Task: estimate the r2SCAN result for Hf$_{3}$ZrO$_{8}$ (I$\bar{4}$2m, no. 121) (biaxially strained by -2% in the (001) plane).
Answer: static relative permittivity 46.5

Task: estimate the PBEsol result for GaAlPAs (Pmm2, no. 25) (at a pressure of 6 GPa) (remark: doubtful).
Answer: static relative permittivity 11.8

Task: estimate the r2SCAN result for Zr$_{4}$N$_{2}$O$_{5}$ (I4cm, no. 108).
Answer: static relative permittivity 26.9

Q: What does PBEsol give for magnesium metavanadate (MgV$_{2}$O$_{6}$) (C2/m, no. 12)?
A: The static relative permittivity is 11.6.

Q: What does PBEsol give for LiAgSO4 (I-4)?
A: The static relative permittivity is 5.8.

Q: What does PBEsol give for brannerite-type zinc metavanadate?
A: The static relative permittivity is 23.4.
Experimentally, it has a static permittivity of 14.6 (polycrystal, microwave dielectric measurement).

Task: estimate the r2SCAN result for K2UO4 (I4/mmm).
Answer: static relative permittivity 11.9

Task: estimate the PBEsol result for BeZnSeTe (Pmm2, no. 25) (biaxially strained by -2% in the (010) plane) (remark: doubtful).
Answer: static relative permittivity 9.8

Q: What does PBEsol give for NaC$_{9}$H$_{7}$O$_{7}$ (P$\bar{1}$, no. 2)?
A: The static relative permittivity is 4.7.

Q: What does PBEsol give for RbK2Cu3P2 (No. 166) (remark: doubtful)?
A: The static relative permittivity is 11.8.

Q: What does PBEsol give for scheelite-type NaO$_{4}$I (I4$_{1}$/a, no. 88)?
A: The static relative permittivity is 9.3.
Measurements on it find a static permittivity of 6.3 (scheelite structure, polycrystal, 298 K).

Q: What does PBEsol give for caesium hexafluorogermanate (Cs$_{2}$GeF$_{6}$) (Fm$\bar{3}$m, no. 225)?
A: The static relative permittivity is 5.7.

Q: What does PBEsol give for Ge$_{3}$Si$_{3}$N$_{8}$ (R3, no. 146) (biaxially strained by -1.5% in the (0001) plane)?
A: The static relative permittivity is 10.7.

Q: What does r2SCAN give for cubic barium zirconium oxide?
A: The static relative permittivity is 54.1.
In the lab, it shows a static permittivity of 40 (cubic perovskite, ceramic, 10 K, dielectric spectroscopy).

Q: What does r2SCAN give for LuSF (R$\bar{3}$m, no. 166) (+2.25% shear deformation between [0001] and [11$\bar{2}$0])?
A: The static relative permittivity is 13.6.

Task: estimate the r2SCAN result for CaCd$_{2}$S$_{3}$ (C2/m, no. 12).
Answer: static relative permittivity 21.7

Task: estimate the PBEsol result for 4H-germanium carbide (P6$_{3}$mc, no. 186) (-4.5% [0001] uniaxial strain).
Answer: static relative permittivity 10.8

Task: estimate the r2SCAN result for double perovskite Ba$_{2}$UZnO$_{6}$ (biaxially strained by +4.5% in the (001) plane) (remark: doubtful: two programs disagree under PBEsol).
Answer: static relative permittivity 79.8

Q: What does r2SCAN give for lithium orthotellurate (Li$_{6}$TeO$_{6}$) (R$\bar{3}$, no. 148)?
A: The static relative permittivity is 10.7.

Task: estimate the PBEsol result for Li$_{2}$Ga$_{2}$O$_{3}$Te (C2, no. 5).
Answer: static relative permittivity 12.3

Task: estimate the r2SCAN result for Ba4Ta2O9 (P63/m) (+2.4% uniaxial strain along [1-100], other dimensions held).
Answer: static relative permittivity 18.4

Task: estimate the LDA result for Sr$_{2}$Se$_{3}$ (P$\bar{1}$, no. 2) (remark: doubtful).
Answer: static relative permittivity 21.5

Q: What does PBEsol give for Ca$_{4}$SbBr$_{5}$ (C2/m, no. 12) (remark: doubtful)?
A: The static relative permittivity is 8.3.

Q: What does PBEsol give for Ruddlesden-Popper Sr2TiO4 (I4/mmm) (+1.5% biaxial strain in the (001) plane) (remark: doubtful)?
A: The static relative permittivity is 248.1.
Experiment gives unstrained Sr2TiO4 (Ruddlesden-Popper n=1, I4/mmm) a static permittivity of 37.4 (ceramic, 300 K, dielectric measurement).